Simulation summary

formula, space group, system, theory, remark, calculated band gap [eV], measured
VMoSe3Te, P3m1, on the lattice of TaMoSe3Te, r2SCAN+D3(BJ), -, 0.00, -
SnTi₂Se₆, R3̄, -, LDA, -, 0.00, -
Ga₂NP, R3m, under biaxial strain of -1.5% in the (0001) plane, mBJ, -, 0.00, -
In2Al3P5, I-4m2, at 3 GPa, HSE06, -, 1.99, -
Cs₂RbTlPd₂S₄, Cm, -, HSE06, -, 2.20, -
MgCd₂Bi₂, P3̄m1, -, AM05, -, 0.00, -
Mg2HgN2, C2/m, -, r2SCANh, -, 2.03, -
Sr₃CaSO₃, Pm3̄m, -, PBEsol, -, 2.64, -
MgSbO₂F, P2₁/m, under uniaxial strain of -1% in the [001] direction, HSE06, -, 4.36, -
Sc₂AlGaN₄, C2/m, -, mTASK, -, 2.18, -
wurtzite MgTe, P63mc, +4.5% shear strain between [11-20] and [0001], AM05, -, 2.35, "unstrained MgTe (β, wurtzite, P63mc): band gap 3.49 eV (direct)"
NiSn, P6₃/mmc, under uniaxial strain of +1.5% in the [0001] direction, LDA (VWN), -, 0.00, -
Sr2VWO6, Fm-3m, -, HISS, not the ground state; doubtful: the cell isn't fully relaxed, 0.78, -
TaNiAs, P6₃/mmc, -, HSE06, -, 0.00, -
AlGa3P2As2, P3m1, at 4 GPa, HSE06, -, 1.74, -
Fr2KBiH2F4, I4/mmm, -, HSE06, -, 3.17, -
Ti₂NbAl₉, Fmmm, -, HSE06, -, 0.00, -
ZnYScSSe₃, P1, at the lattice parameters of ZnScInSSe₃, HSE06, -, 2.84, -
BiSBr, P2₁/m, under biaxial strain of +1.6% in the (100) plane, HSE06+D3, -, 2.19, unstrained BiSBr (Pnma): band gap 1.95 eV (experimental value quoted from Springer Materials)
AlInF₄, C2/c, -, HSE06, -, 3.19, -
Ge₂BO₃Br, P321, -, HSE06, -, 3.90, -
SrCu₂Se₂, P3̄m1, -, GW (G0W0 from HSE06), -, 1.55, -
Rb₂PoCl₆, Fm3̄m, -, MS-B86bl, -, 3.65, -
Sc₂Te₂Se, Cc, -, GW (G0W0 from r2SCAN), -, 1.58, -